Simulation summary

At the DFT-PBEsol level, CoAuNi2Ge4 (space group #6) shows an average volume per atom of 14.2 Å^3/atom.
At the MACE-MPA-0 (machine-learned potential) level, MgNiPCl (space group #119) (remark: without LO-TO splitting) shows a highest Γ-point phonon frequency of 418 cm⁻¹.
According to DFT-PBEsol, GaAlN2 (space group #26) has a unit-cell parameter a of 3.149 Å, a b lattice parameter of 5.441 Å, a c lattice constant of 5.097 Å, a mass density of 4.743 g cm⁻³ and a mean nearest-neighbor separation of 1.905 Å.
At the vdW-DF-C09 level, MgZn2O3 (space group #156) (+3% biaxial strain parallel to (0001), zero out-of-plane strain) shows a hole effective mass (harmonic mean over directions) of 0.791 mₑ.
According to DFT (LDA), MnPtGe (space group P63/mmc) (no spin) (remark: doubtful: it includes the strain energy of another functional's geometry) has an energy referenced to the solution from a ferromagnetic initial guess of 550.0 meV per Mn atom.
According to DFT-PBE, VNbSe4 (space group Pmma) has an average volume per atom of 37.3 Å^3/atom.
According to DFT-r2SCAN, Pb2OF2 (space group #65) has an average volume per atom of 17.8 Å^3/atom. In experiments on Pb2OF2 (P42/nmc), the volume is 19.02 Å³/atom (diffraction).
At the r2SCAN+rVV10 level, Sn3S2Te (space group I4/mmm) shows a formation energy from the elements of -0.35 eV atom⁻¹.
According to rigid-ion Morse (force field), akimotoite (MgSiO3) (space group R-3) (at 2.5 GPa) has a ΔH relative to Cm of -129.4 meV atom⁻¹.
At the vdW-DF-C09 level, V2SSe3 (space group #156) (remark: doubtful: it includes the strain energy of another functional's geometry) shows a formation energy from the elements of -0.85 eV atom⁻¹.
According to PBE+U, NiZnSi2O6 (space group #15) has a largest atomic spin magnetic moment of 1.810 μ_B.
At the RPBE level, Sr2HfNbO6 (space group P4/mmm) shows a density of electronic states g(E) within roughly 0.2 eV on either side of the Fermi level of 0.280 states/eV per atom.
At the DFT-PBEsol level, Al5InN4As2 (space group Cm) shows an average distance from the N site to its 4 nearest neighbors of 2.031 Å.
At the HSE06@PBE level, Pb4Sn2Bi2O13 (space group Imm2) shows a computed direct gap E_g,dir of 2.550 eV.
At the PBE+D3(BJ) level, Sn2GeSiO8 (space group Pm) (+1% biaxial strain in the (001) plane) shows an average volume per atom of 10.7 Å^3/atom.
At the GW (G₀W₀@PBEsol) level, cubic PbTiO3 (space group Pm-3m) (started as Pmmm) shows a computed E_gap of 3.09 eV.
At the DFT-PBEsol level, LaY3O6 (space group #146) (biaxially strained by +1.2% in the (0001) plane) shows a CBM effective mass of 0.54 mₑ.
According to DFT-HSE06, a two-dimensional structure of SnSiTe has a computed E_gap of 0.00 eV.
At the DFT-r2SCAN level, PbSnTe2 (space group #51) (biaxially strained by -0.5% in the (001) plane) shows a distance from Sn to its farthest first-shell neighbor of 3.221 Å and a perpendicular strain ε_⊥ along the (001) normal of 0.600 %.
According to PET-OMat-S (machine-learned potential), CoNi2B3 (space group #12) has a Hill shear modulus of 116.0 GPa, a polycrystalline Young's modulus (Hill) of 304.3 GPa, a ΔE relative to the Amm2 configuration of -1.354 meV atom⁻¹, a ν (Hill average) of 0.311, a v_L (polycrystal) of 7.635 km/s and a transverse sound velocity v_t of the polycrystalline aggregate of 3.995 km/s.
At the DFT-PBEsol level, FeCoNi (space group Pmm2) shows a magnetization M of 1.63 Bohr magnetons per atom. In experiments on Fe0.3333Co0.3333Ni0.3333 (alloy, Fm-3m), the saturation moment per atom is 1.7 μB (5 K, SQUID magnetometry).
According to DFT-PBEsol, Co2PtNiSi4 (space group #6) (at 1.5 gigapascals) has a unit-cell parameter a of 5.171 Å, a b lattice parameter of 3.308 Å, a c lattice constant of 5.787 Å, a mass density of 8.119 g cm⁻³, a mean nearest-neighbor separation of 2.284 Å and a shortest Si nearest-neighbour distance of 2.222 Å.
According to PBE+U, Cd3Cr2O7 (space group #63) has an average volume per atom of 11.8 Å^3/atom.
According to DFT-PBE, Mg2Cd2HgSe5 (space group P3m1) (-1.5% biaxial strain in the (11-20) plane) has a perpendicular strain ε_⊥ along the (11-20) normal of 1.632 %.
At the MACE-MPA-0 (machine-learned potential) level, TiMoN2 (space group #164) (at 15 gigapascals) shows an average volume per atom of 9.6 Å^3/atom.
At the DFT-PBEsol level, Ba2ZrSnO6 (space group #123) ([001] axis strained uniaxially by +3%) shows a CBM effective mass of 0.30 mₑ.
According to DFT-PBE, Ge5SiN8 (space group #6) (at 10 gigapascals) has a CBM effective mass of 0.30 mₑ.
According to LAK, Fe4PtNi5 (space group #10) (remark: doubtful: it includes the strain energy of another functional's geometry) has a formation energy from the elements of -0.07 eV atom⁻¹.
At the r2SCAN+rVV10 level, Ge2Sb4SeTe7 (space group Cm) (-1.6% uniaxial strain along [010]) shows a computed E_gap of 0.19 eV.
At the DFT-PBE level, Al5PAs3Sb (space group #44) (biaxially strained by -1.2% in the (001) plane) shows a strain energy per atom of 2.356 meV atom⁻¹ and a mean in-plane stress (negative in compression) of -1.291 GPa.
According to DFT (LDA), HfTiGe2 (space group #65) has a density of electronic states g(E) within roughly 0.2 eV on either side of the Fermi level of 0.474 states/eV per atom and a mean magnitude of the group velocity on the Fermi surface of 3.719 10⁵ m/s.
At the PBE+D3(BJ) level, ZrTi2SnS8 (space group #12) ([100] axis strained uniaxially by +3%) shows an average volume per atom of 20.7 Å^3/atom.